DFT results

AM05 run on TaPdS2 (P-6m2) finished: D(E) averaged from about 0.2 eV below to about 0.2 eV above EF = 0.518 states/eV per atom, average electron speed at the Fermi level = 3.513 10⁵ m/s
rVV10 run on ScHBr2 (P63/mmc, no. 194) (remark: without LO-TO splitting) finished: highest-frequency Γ mode without LO–TO splitting = 1025 cm^-1
DFT-r2SCAN run on CuAlS2 (P63/mmc, no. 194), [11-20] axis strained uniaxially by +2.4% finished: static dielectric constant κ = 9.3; vs observed: unstrained CuAlS2 (I-42d): static permittivity 7
r²SCAN+D3(BJ)-ATM run on KNbO3 (R-3, no. 148) finished: atomic volume = 15.0 Å³/atom; vs observed: KNbO3 (P4mm): volume 12.98 Å³/atom (diffraction)
DFT-HSE06 run on Fr2CuF5 (P4/mmm) finished: compression modulus = 24 GPa
DFT-r2SCAN run on BaAg2SiSe4 (I-42m), +1% biaxial strain in the (001) plane finished: atomic volume = 26.5 Å³/atom
MACE-MPA-0 (machine-learned potential) run on Ga2O3 (Pbcn), -0.5% biaxial strain in the (010) plane finished: frequency of the lowest Γ-point optical mode (negative values denote imaginary frequencies) = 131.8 cm^-1
DFT-r2SCAN run on KScTeSe (P1, no. 1) finished: calculated band-gap energy = 1.39 eV